Computed values

TaWS$_{3}$Te (#156) / rev-vdW-DF2 / length of lattice vector a: 3.336 Å / lattice parameter c: 12.61 Å
InGaSeTe (#8) / PBE+D3(BJ) / length of lattice vector a: 17.35 Å / unit-cell parameter b: 4.039 Å / lattice parameter c: 7.050 Å / D$_{calc}$: 5.346 g/cm3 / average nearest-neighbor distance: 2.596 Å / conventional unit cell angle β: 100.3 degrees
Ga$_{2}$S$_{2}$Te (#109), mercury substituting for gallium, 1 in 12 / DFT-PBEsol / length of lattice vector a: 7.099 Å / lattice parameter c: 10.26 Å / average nearest-neighbor distance at the 4-coordinate dopant site: 2.631 Å / relative change in volume per atom: 1.437 %
SmMn$_{2}$Si$_{2}$ (#139), germanium substituting for silicon, 1 in 10 / DFT-PBEsol / length of lattice vector a: 3.886 Å / lattice parameter c: 10.44 Å / average nearest-neighbor distance at the 5-coordinate dopant site: 2.439 Å / relative change in volume per atom: 0.771 %
RuAl2 (Fddd), Rh substituting for Ru, 1 in 8 / DFT-PBE / length of lattice vector a: 4.741 Å / unit-cell parameter b: 8.060 Å / lattice parameter c: 8.853 Å / average nearest-neighbor distance at the 10-coordinate dopant site: 2.676 Å / relative change in volume per atom: 0.352 %
LiNiVO$_{4}$ (#63), lead substituting for lithium, 1 in 4 / DFT-PBE / length of lattice vector a: 5.669 Å / unit-cell parameter b: 8.769 Å / lattice parameter c: 6.491 Å / average nearest-neighbor distance at the 4-coordinate dopant site: 2.400 Å / relative change in volume per atom: 8.022 %
tetragonal ZnF$_{2}$ / DFT-r2SCAN / length of lattice vector a: 4.705 Å / lattice parameter c: 3.126 Å; vs lab value: a = 4.703, c = 3.134 Å (296 K)
β-InSe, lead substituting for indium, 1 in 16 / PBE+D3(BJ) / length of lattice vector a: 4.055 Å / lattice parameter c: 16.86 Å / average nearest-neighbor distance at the 4-coordinate dopant site: 2.864 Å / relative change in volume per atom: 1.136 %
AgCuS (#63), under +1.5% of biaxial strain in the (001) plane / DFT-PBE / length of lattice vector a: 4.033 Å / unit-cell parameter b: 6.940 Å / lattice parameter c: 8.354 Å; vs lab value: AgCuS (Cmcm): a = 4.06, b = 6.66, c = 7.99 Å (diffraction, on the paper's own axes)
InGaP$_{2}$ (#31), tin substituting for gallium, under -2.25% of biaxial strain in the (001) plane, 1 in 8 / DFT-PBE / length of lattice vector a: 3.953 Å / unit-cell parameter b: 7.944 Å / lattice parameter c: 5.949 Å / average nearest-neighbor distance at the 4-coordinate dopant site: 2.573 Å / relative change in volume per atom: 1.727 %
HfZrN$_{2}$ (#164) / DFT-PBEsol / length of lattice vector a: 3.198 Å / lattice parameter c: 15.67 Å
Ru2IrCuAl4 (Pmmm) / DFT-PBE / length of lattice vector a: 3.043 Å / unit-cell parameter b: 4.205 Å / lattice parameter c: 8.434 Å